Calculated properties

We ran GGA-PBEsol on B20 CrGe (space group P213) and found that its lowest optical-branch frequency at the BZ center (negative for an imaginary mode) is 134.5 1/cm.
When Cd2KCsSPo2 (space group Cm) ((001) plane strained biaxially by +3.6%, remaining dimensions unchanged) is calculated with HSE, the lowest optical-branch frequency at the BZ center (negative for an imaginary mode) is 35.65 1/cm.
When Au2Ga2Sn (space group P-3m1) is calculated with PET-OMat-S (machine-learned potential), the VRH shear modulus G is 6.25 GPa, the aggregate Young's modulus Y (VRH) is 18.15 GPa, the stiffness matrix element C11 is 76.64 GPa, the stiffness matrix element C12 is 57.12 GPa, the stiffness matrix element C13 is 56.16 GPa and the stiffness matrix element C33 is 80.75 GPa.
We ran PBEsol+SOC on SnMnAgCuSe4 (space group I-4) and found that its electronic DOS in a window of about ±0.2 eV centered on the Fermi energy is 0.112 states/eV per atom, its highest spin moment of any atom is 4.172 μB and its maximum magnitude of the site-projected orbital moment is 0.016 μB.
We ran HLE17 on Ba2LaRuO6 (space group R-3) (remark: not the ground state) and found that its theoretical band gap Eg is 1.28 eV.
When LuAc3O4Se2 (space group Cm) is calculated with GGA-PBEsol, the VRH shear modulus G is 45.49 GPa, the aggregate Young's modulus Y (VRH) is 117.2 GPa, the highest Gamma-point phonon wavenumber of the calculated cell is 458.9 1/cm, the ΔE_mix vs. P-3m1 Ac2O2Se and P-3m1 Lu2O2Se is 59.89 meV per atom, the Poisson's ratio from the Hill-averaged bulk and shear moduli is 0.288 and the longitudinal sound velocity vl (polycrystalline) is 4.216 km s⁻¹.
We ran DD-RSH-CAM on Sr2KO6I (space group R-3) and found that its theoretical band gap Eg is 7.09 eV.
We ran r²SCAN on Mn3Cd3S2Se4 (space group P-3m1) (remark: not the ground state) and found that its heat of formation is -0.79 eV atom⁻¹.
When Sn3Sr2O8 (space group C2/m) is calculated with r2SCAN+D3(BJ)-ATM, the ⟨ε∞⟩ is 3.412 and the n_avg (long-wavelength limit, mean over directions) is 1.847.
When FeLu3Sb (space group Pm-3m) is calculated with HSEsol (remark: without LO-TO splitting), the highest Γ-point phonon frequency is 178 1/cm.
We ran r2SCAN+D3(BJ) on GaCl2I (space group C2/m) and found that its V/N is 34.4 Å^3/atom.
We ran r2SCAN+D3(BJ)+SOC on NbTiLa2Ge2 (space group P-4m2) ((001) plane strained biaxially by +2%, remaining dimensions unchanged) and found that its electronic DOS in a window of about ±0.2 eV centered on the Fermi energy is 0.913 states/eV per atom, its strain energy is 10.07 meV per atom and its mean biaxial stress (tension positive) is 3.357 GPa.
We ran TM on Ag4NiCo (space group P4/mmm) (remark: doubtful: it includes the strain energy of another functional's geometry) and found that its heat of formation is 0.26 eV atom⁻¹.
When VRbOBr2Cl2 (space group C2) is calculated with PET-OMat-S (machine-learned potential) (remark: doubtful: it relaxed to a cell whose proportions differ from the given one's by over 8%), the V/N is 33.4 Å^3/atom.
We ran GGA-PBEsol on ZrKSbO5 (space group C2/c) and found that its VRH shear modulus G is 30.54 GPa, its aggregate Young's modulus Y (VRH) is 79.96 GPa, its Poisson's ratio from the Hill-averaged bulk and shear moduli is 0.309, its longitudinal sound velocity vl (polycrystalline) is 5.024 km s⁻¹ and its polycrystalline transverse sound velocity is 2.642 km s⁻¹.
When BeSrSbH (space group P3m1) is calculated with GGA-PBEsol (remark: without LO-TO splitting), the highest Γ-point phonon frequency is 1463 1/cm.
When Al5GaN5As (space group R3) is calculated with PET-OMAD-S (machine-learned potential), the V/N is 12.2 Å^3/atom.
When HfSc2MgN4 (space group P2/m) ([100] axis strained uniaxially by +3%) is calculated with HSE, the theoretical band gap Eg is 0.66 eV.
We ran GGA-PBEsol on CaAuP (space group Amm2) and found that its V/N is 20.5 Å^3/atom. Measurements on CaAuP (P63/mmc) find a volume of 20.47 Å³/atom (diffraction).
We ran r2SCAN+D3(BJ) on Al2Zn3S5Se (space group R3) and found that its ⟨ε∞⟩ is 5.069, its n_avg (long-wavelength limit, mean over directions) is 2.252 and its birefringence (ne − no) is 0.011.
When CdAs2 (space group Pna21) is calculated with r²SCAN, the theoretical band gap Eg is 1.21 eV. In experiments on CdAs2 (I4122), the band gap is 1.0 eV (298 K).
We ran HSE on InZn2Nb3 (space group P4/mmm) and found that its electronic DOS in a window of about ±0.2 eV centered on the Fermi energy is 0.360 states/eV per atom, its VRH shear modulus G is 66.56 GPa, its aggregate Young's modulus Y (VRH) is 173.8 GPa, its stiffness matrix element C11 is 294.6 GPa, its stiffness matrix element C12 is 69.68 GPa and its stiffness matrix element C13 is 102.2 GPa.
We ran WC on Cu4As (space group I4/m) (remark: doubtful: it includes the strain energy of another functional's geometry) and found that its heat of formation is 0.04 eV atom⁻¹.
When HfPdAuGa (space group F-43m) is calculated with vdW-DF2, the lowest optical-branch frequency at the BZ center (negative for an imaginary mode) is 76.57 1/cm.
We ran PET-MAD-S 1.6 (machine-learned potential) on Al4CuPt2 (space group P4/mmm) and found that its bulk modulus B0 is 134 GPa.
When AlZnIr2 (space group P4/mmm) is calculated with r²SCAN, the lowest optical-branch frequency at the BZ center (negative for an imaginary mode) is 112.0 1/cm.
We ran MACE-MPA-0 (machine-learned potential) on ZnLaSi (space group Imma) and found that its VRH shear modulus G is 40.23 GPa, its aggregate Young's modulus Y (VRH) is 100.8 GPa, its Poisson's ratio from the Hill-averaged bulk and shear moduli is 0.253, its longitudinal sound velocity vl (polycrystalline) is 4.622 km s⁻¹, its polycrystalline transverse sound velocity is 2.659 km s⁻¹ and its ΘD (elastic) is 310.9 K.
When Ge3S2Te (space group P-3m1) is calculated with r²SCAN, the heat of formation is -0.07 eV atom⁻¹.
When SnLi2MgSe3Te (space group Cm) is calculated with PET-OMat-S (machine-learned potential) (remark: without LO-TO splitting), the highest Γ-point phonon frequency is 329 1/cm.
When Nb2Ti2N3 (space group I4/mmm) (at the lattice parameters of Ti2Mo2N3) is calculated with r²SCAN, the electronic DOS in a window of about ±0.2 eV centered on the Fermi energy is 0.446 states/eV per atom.
When Sn2NaAgF6 (space group R3) is calculated with HSE, the heat of formation is -2.18 eV atom⁻¹.
When Zr3SSe3Te2 (space group P3m1) is calculated with rVV10 (remark: without LO-TO splitting), the highest Γ-point phonon frequency is 281 1/cm.